Simulation summary

1. Ni$_3$Si in Pm$\bar{3}$m, no. 221, (111) biaxial strain, ε = +2.4%: PET-OMat-S (machine-learned potential) E$_{strain}$ 16.23 meV/atom, half-trace of the in-plane stress tensor (compression negative) 9.396 GPa
2. ordered Na$_{0.5}$Li$_{0.5}$CuSe in P4mm, no. 99: DFT (PBEsol) (remark: doubtful) maximum first-shell Li–neighbour separation r$_{max}$ 3.229 Å
3. In$_3$PSb$_2$ in I4/mmm, no. 139, P = 2 GPa: DFT (PBE) mean atomic volume 26 Å^3/atom
4. ZrNbTi$_2$O$_8$ in C222, no. 21: DFT (PBE) mean atomic volume 13 Å^3/atom
5. HfSn$_3$O$_8$ in P$\bar{4}$m2, no. 115, P = 16 GPa: DFT (PBE) lattice parameter along the a axis 3.524 Å, lattice constant c 10.41 Å, density ρ 8.511 g cm⁻³, average nearest-neighbor distance ⟨d$_{NN}$⟩ 2.031 Å, min. O–1NN distance 2.023 Å, maximum first-shell O–neighbour separation r$_{max}$ 2.036 Å
6. Mg$_3$CO in Cmme, no. 67: MACE-MPA-0 (machine-learned potential) Voigt–Reuss–Hill shear modulus 59.93 GPa, Young's modulus E in the Hill approximation 143.1 GPa
7. cubic LaAlO3 in Pm-3m, +2% uniaxial strain along [110]: DFT (PBE) computed min. direct gap 3.405 eV; vs measured: unstrained LaAlO3 (R-3c): band gap 5.6 eV (single crystal, optical measurement)
8. Li6O2ClBr in P4/mmm, -1% biaxial strain in the (001) plane: HSE06@PBE computed min. direct gap 6.188 eV
9. PbIn$_2$ZrO$_6$ in R32, no. 155: r2SCAN meta-GGA electron band mass 0.86 m₀
10. wurtzite MgO in P63mc, at 1.5 GPa: PW91 computed min. direct gap 3.397 eV; vs measured: MgO (Fm-3m) at ambient pressure: band gap 7.7 eV (direct, optical)
11. CuFeSeTe in Pmm2, no. 25: DFT-LDA maximum atom-resolved spin moment 2.840 μ_B
12. Mg$_2$ZnO$_3$ in P$\bar{3}$m1, no. 164, under uniaxial strain of +2% in the [0001] direction: DFT (PBE) static dielectric constant ε$_0$ 17
13. ordered SnS$_{0.6}$Se$_{1.4}$ in P3m1, no. 156, (0001) biaxial strain, ε = +1.5%: r2SCAN+D3(BJ) E$_{strain}$ 4.661 meV/atom, half-trace of the in-plane stress tensor (compression negative) 1.956 GPa
14. alpha-Sn: DFT (PBEsol) mean atomic volume 35 Å^3/atom; vs measured: volume 34.19 Å³/atom (diffraction)
15. SnSiO4 in F-43m: MACE-MPA-0 (machine-learned potential) mean atomic volume 23 Å^3/atom
16. ZrNF in F-43m, +0.5% uniaxial strain along [001]: PET-OMat-S (machine-learned potential) mean atomic volume 12 Å^3/atom
17. GeSnO$_3$ in Amm2, no. 38: PBE+U computed E$_g$ 0.8 eV
18. TiOsP in P-62m: vdW-DF2 (remark: doubtful: the average over energy may be far from the value at the Fermi level itself, and can even change the other way) DOS within ~0.2 eV of E$_F$ 0.764 states/eV per atom
19. BaTaO$_3$ in Pm$\bar{3}$m, no. 221, (111) biaxial strain, ε = -1%: r2SCAN+rVV10 computed E$_g$ 0.0 eV
20. Mn$_3$Rh$_6$Pt$_3$B$_5$ in P$\bar{6}$2m, no. 189: DFT (PBE) mean atomic volume 12 Å^3/atom
21. wurtzite CdTe in P63mc: r2SCAN meta-GGA (remark: without LO-TO splitting) ω$_{max}$(Γ) 143 cm^-1; vs measured: CdTe (F-43m): highest zone-centre phonon 141 cm⁻¹ (Raman scattering)
22. PdAg$_3$ in I4/mmm, no. 139, under uniaxial strain of +1.5% in the [001] direction: PET-OMat-S (machine-learned potential) (remark: without LO-TO splitting) ω$_{max}$(Γ) 170 cm^-1
23. CaCo$_2$Si$_4$O$_{12}$ in C2, no. 5: MACE-MPA-0 (machine-learned potential) mean atomic volume 12 Å^3/atom
24. Ba$_2$TaRuO$_6$ in P4/mmm, no. 123, -3% strain along [100], no Poisson relaxation: r2SCAN meta-GGA magnetic moment 0.1 μB per atom
25. In$_3$SbTe$_6$ in R3m, no. 160: r2SCAN+rVV10 (remark: doubtful: it includes the strain energy of another functional's geometry) E$_{form}$ -0.3 eV/atom
26. MnFe2Pt in Pmm2: DFT (PBE) maximum first-shell Fe–neighbour separation r$_{max}$ 3.091 Å
27. Ta2V3CN4 in I4/mmm: r2SCAN meta-GGA (remark: doubtful: it includes the strain energy of another functional's geometry) E$_{form}$ -1.0 eV/atom
28. wurtzite ZnS in P6$_3$mc, no. 186: r2SCAN meta-GGA computed min. direct gap 2.635 eV; vs measured: band gap 3.91 eV (2H, 2 K, gap at Gamma)
29. Lu$_4$Co$_3$Al$_{16}$ in P4/mmm, no. 123: DFT (PBE) maximum atom-resolved spin moment 0.000 μ_B
30. NaBiTe2 in R-3m: DFT (PBE) computed E$_g$ 1.0 eV
31. GdPt$_4$In in F$\bar{4}$3m, no. 216: WC computed E$_g$ 0.0 eV
32. ZnSn$_5$O$_6$ in Cm, no. 8: DFT (PBE) computed E$_g$ 1.2 eV